Computed values

compound & space group & case & functional & remark & result & measured \\
\hline
rhombohedral ordered Ba$_{0.5}$Sr$_{0.5}$S$_{0.5}$Te$_{0.5}$ & R3m, #160 & - & optB88-vdW & - & lowest optical phonon frequency at Γ (imaginary shown as negative) 80.64 cm⁻¹ & - \\
rhombohedral Al$_{7}$As$_{3}$P$_{2}$Sb$_{2}$ & R3m, #160 & - & r²SCAN & - & lattice parameter along the a axis 4.071 angstrom; unit cell dimension c 70.04 angstrom; theoretical density 3.563 g/cc; average nearest-neighbor distance 2.460 angstrom & - \\
rhombohedral GeMgO$_{6}$Sc$_{2}$ & R3, #146 & - & PBEsol & without LO-TO splitting & highest-frequency Γ mode without LO–TO splitting 649 cm⁻¹ & - \\
rhombohedral ordered PbCdS$_{1.5}$Se$_{0.5}$ & R-3m, #166 & - & AK13 & - & calculated energy gap 1.32 eV & - \\
orthorhombic CNbZr$_{2}$ & Cmcm, #63 & +1% biaxial strain in the (010) plane & HSE06 & - & lowest optical phonon frequency at Γ (imaginary shown as negative) 58.55 cm⁻¹ & - \\
K2CdF6 & Fm-3m & - & LDA & without LO-TO splitting & highest-frequency Γ mode without LO–TO splitting 490 cm⁻¹ & - \\
tetragonal InPd$_{2}$Ta & P4/mmm, #123 & - & PBEsol & - & ΔE$_{f}$ -0.38 eV atom⁻¹ & - \\
tetragonal Au$_{3}$Bi$_{2}$In & I4/mmm, #139 & - & HSE12s & - & average volume per atom 25.0 Å³ per atom & - \\
Na3TeF & Pm-3m & - & r²SCAN & - & static relative permittivity 9.3 & - \\
KHBr2 & P63/mmc & - & r²SCAN+D3(BJ) & - & mean electronic dielectric constant ε$_{∞}$ 2.326; zero-frequency electronic refractive index (directional average) 1.525; linear birefringence (e-ray index minus o-ray index) 0.258 & - \\
Y6Ge3Se2S & C2/m & - & TPSS & - & near-Fermi-level density of states (DOS, window half-width ≈ 0.4 eV) 0.269 states/eV per atom & - \\
triclinic P$_{4}$RuSn$_{4}$ & P1, #1 & - & SG4 & - & average volume per atom 21.5 Å³ per atom & - \\
tetragonal PtSiSn$_{2}$Sr & I4mm, #107 & - & HISS & - & average volume per atom 23.0 Å³ per atom & - \\
tetragonal Li$_{6}$S$_{2}$Se & I4/mmm, #139 & - & DD-RSH-CAM & - & calculated lowest direct bandgap 5.292 eV & - \\
tetragonal Ag$_{2}$CdSnTe$_{4}$ & I-42m, #121 & - & r²SCAN & - & lowest optical phonon frequency at Γ (imaginary shown as negative) 27.66 cm⁻¹ & - \\
trigonal Cu$_{3}$Ga$_{2}$Ni & P-3m1, #164 & - & r²SCAN & - & lowest optical phonon frequency at Γ (imaginary shown as negative) 57.55 cm⁻¹ & - \\
tetragonal BaCa$_{2}$LaNi & P4/mmm, #123 & - & r²SCAN & - & calculated energy gap 0.00 eV & - \\
monoclinic ordered Cs$_{0.5}$Rb$_{0.5}$NaCdO$_{2}$ & Cm, #8 & - & LMBJ & doubtful & directionally averaged hole effective mass (harmonic mean) 4.118 mₑ & - \\
KRhSe2 & R-3m & - & PET-OMAD-S (machine-learned potential) & - & B$_{0}$ 55 GPa & - \\
rhombohedral Al$_{3}$Bi$_{3}$CsH$_{3}$K$_{2}$ & R3, #146 & - & r²SCAN & - & electron effective mass 0.08 mₑ & - \\
B19 VPt & Pmma & - & PBEsol & - & electron-phonon resistivity at 300 K 19.2 uOhm cm & - \\
tetragonal LaRh$_{2}$TiZn & I-4m2, #119 & on the lattice of LaTiPt2Zn & SevenNet-l3i5 (machine-learned potential) & - & lowest optical phonon frequency at Γ (imaginary shown as negative) 44.01 cm⁻¹ & - \\
rhombohedral AlAs$_{7}$Ga$_{3}$In$_{3}$ & R3m, #160 & - & HSE06 & - & calculated energy gap 0.66 eV & - \\
monoclinic vanadium pentoxide & C2/m, #12 & - & PBEsol & without LO-TO splitting & highest-frequency Γ mode without LO–TO splitting 972 cm⁻¹ & V2O5 (layered V2O5 (PDF 41-1426), Pmmn): highest zone-centre phonon = 996 cm⁻¹ (powder, operando Raman spectroscopy) \\
cubic Cd$_{6}$O$_{8}$Ti & Fm-3m, #225 & - & PBEsol & doubtful: the gap is so narrow that the bands may be inverted & directionally averaged hole effective mass (harmonic mean) 0.841 mₑ & - \\
trigonal AcHgIO$_{6}$ & P312, #149 & +2% biaxial strain in the (10-10) plane & DD-RSH-CAM & - & calculated lowest direct bandgap 4.684 eV & - \\
Sr2CdO3 & Immm & - & PBEsol & - & average volume per atom 15.4 Å³ per atom & - \\
orthorhombic iodine trifluoride & Cmc2$_{1}$, #36 & - & r²SCAN+D3(BJ) & doubtful & average volume per atom 17.3 Å³ per atom & - \\
trigonal BeHMgSb & P3m1, #156 & - & HSE06 & without LO-TO splitting & highest-frequency Γ mode without LO–TO splitting 1664 cm⁻¹ & - \\
tetragonal Ni$_{2}$Si$_{2}$Zr & I4/mmm, #139 & -0.75% biaxial strain in the (110) plane & r²SCAN+rVV10 & - & near-Fermi-level density of states (DOS, window half-width ≈ 0.2 eV) 0.536 states/eV per atom; E$_{strain}$ 1.586 meV/atom; average in-plane stress (σ$_{xx}$ + σ$_{yy}$)/2 (tensile > 0) -2.597 GPa & - \\
tetragonal Cu$_{2}$O$_{2}$Sr & I4$_{1}$/amd, #141 & -0.8% uniaxial strain along [110] & r²SCAN+D4 & without LO-TO splitting & highest-frequency Γ mode without LO–TO splitting 614 cm⁻¹ & - \\
cubic Hg$_{3}$PbS$_{4}$ & P-43m, #215 & - & MS1 & doubtful: the cell and its end members may not have kept one structure & energy relative to the composition-weighted average of HgS and PbS in their F-43m forms 20.12 meV/atom & - \\